First-principles data

Calculations on Cu6SnO8 (space group Fm-3m) (at 6 GPa) with DFT (PBEsol) yield a volume of 12.2 Å³ per atom.
Calculations on Mo₄IrRhCu₂ (space group P4/mmm, #123) with r2SCAN meta-GGA yield a volume of 14.1 Å³ per atom.
With PET-OMAD-S (machine-learned potential), we obtain for InGa₃Sb₂As₂ (space group R3m, #160) (at a pressure of 8 GPa) a volume of 24.0 Å³ per atom.
With r2SCAN meta-GGA, we obtain for Zn₆Hg₂S₆TeSe (space group Imm2, #44) (ε_biax = +0.8% in the (001) plane) a volume of 22.7 Å³ per atom.
With r2SCAN meta-GGA, we obtain for SnO2 (space group I4/m) a volume of 15.2 Å³ per atom. When SnO2 (P42/mnm) is measured, the volume is 11.92 Å³/atom (diffraction).
Calculations on Sr2Nb2O7 (space group Cmc21) with r2SCAN meta-GGA yield a volume of 13.9 Å³ per atom. In the lab, Sr2Nb2O7 (Cmc21) shows a volume of 13.58 Å³/atom (diffraction).
With r2SCAN+D3(BJ), we obtain for Hf₂ZrSn₂Se₁₀ (space group P3̄m1, #164) a volume of 25.7 Å³ per atom.
With HSE06 hybrid DFT, we obtain for W₂MoCo₃ (space group Pmm2, #25) a volume of 12.8 Å³ per atom.
With PET-OMAD-S (machine-learned potential), we obtain for CdCl₃ (space group C2, #5) a volume of 31.2 Å³ per atom.
Calculations on YLuN₂ (space group P3̄m1, #164) with r2SCAN meta-GGA yield a volume of 14.0 Å³ per atom.
With r2SCAN+D3(BJ), we obtain for C₆H₁₀N₂O₄ (space group Ibam, #72) (at a pressure of 4.5 GPa) a volume of 6.9 Å³ per atom. Experiment gives C6H10N2O4 (Ibam) at ambient pressure a volume of 8.17 Å³/atom (293 K, diffraction).
Calculations on In₆TaVO₈ (space group Pmm2, #25) (ε_biax = +1.6% in the (001) plane) with HSE06 hybrid DFT yield a volume of 20.1 Å³ per atom.
Calculations on RhNiCu₂Al₄ (space group Immm, #71) with DFT (PBEsol) yield a volume of 12.7 Å³ per atom.
Calculations on NbW5Mo (space group Fmm2) (+0.75% biaxial strain in the (001) plane) with DFT (PBEsol) yield a volume of 16.0 Å³ per atom.
Calculations on CuCdGe2As4 (space group I-4) (+1.2% biaxial strain in the (001) plane) with DFT (PBEsol) yield a volume of 23.2 Å³ per atom.
With DFT (PBEsol), we obtain for CaMgMnGa₂ (space group P4/mmm, #123) a volume of 20.4 Å³ per atom.